Formula & Symmetry & System & measured & Theory & Result \\
\hline
CuGaRh2 & Fm-3m, No. 225 & - & - & LDA & E_form -0.37 eV/atom \\
AlNiP & F-43m, No. 216 & - & - & HISS & VRH Poisson's ratio 0.350; longitudinal sound velocity v_l (polycrystalline) 6.929 km s⁻¹; polycrystalline shear wave velocity 3.325 km s⁻¹; Debye characteristic temperature from elastic data 472.9 K \\
ordered Sn0.1Si0.3Ge0.6 & Cm, No. 8 & - & - & HSE06 & E_form 0.05 eV/atom \\
Cd2Zn & Fm-3m, No. 225 & in the ZnSn2 lattice & - & r²SCAN & calculated band gap 0.00 eV \\
HfIn4Ta & P4/mmm, No. 123 & (001) biaxial strain, ε = -2% & - & HSE06 & lowest optical phonon frequency at Γ (imaginary shown as negative) 62.63 cm-1 \\
CsRbS & P4_2/mmc, No. 131 & - & - & DSH & calculated band gap 3.94 eV \\
scheelite-type calcium molybdenum oxide & - & uniaxial strain ∥ [110]: +1.5% & unstrained CaMoO4 (I41/a): band gap 3.87 eV (powder, optical band gap) & HSE06 & calculated band gap 5.04 eV \\
BaO3Pd & P6_3/mmc, No. 194 & - & - & PBEsol+U & ε_∞ (isotropic average) 5.777; zero-frequency electronic refractive index (directional average) 2.404 \\
trigonal barium silicide & - & sheared by +3.6% between the [0001] and [1-100] axes & - & PBEsol & intrinsic resistivity at 300 K 27.4 μΩ·cm \\
ordered GaP0.5Sb0.5 & R3m, No. 160 & (0001) biaxial strain, ε = +1.2% & - & r²SCAN & volume per atom 24.9 Å^3/atom \\
8H-zinc monosulfide & - & at 6 gigapascals & ZnS (8H, P63mc) at ambient pressure: band gap 3.83 eV & DD-RSH-CAM & calculated smallest direct gap 4.428 eV \\
CSi8Sn & R3m, No. 160 & - & - & r²SCAN & E_form 0.30 eV/atom \\